| crystal | space group | case | method | result | experiment |
|---|---|---|---|---|---|
| Sr2HfZrO6 | I4/m, tetragonal | -1.5% (001) biaxial strain, out-of-plane dimension fixed | HSE06@PBE | calculated minimum vertical band gap 5.820 eV | - |
| AuZn3 | P-6m2, hexagonal | - | WC | mean atomic volume 14.8 Å3/atom | AuZn3 (Pm-3n): volume 15.43 Å³/atom (diffraction) |
| ZrHf3Si4 | Pmm2, orthorhombic | - | DFT-PBE | D(E) averaged from about 0.2 eV below to about 0.2 eV above EF 0.451 states/eV per atom | - |
| Zn4SSeTe2 | P-42m, tetragonal | - | DFT-PBEsol | calculated minimum vertical band gap 0.907 eV | - |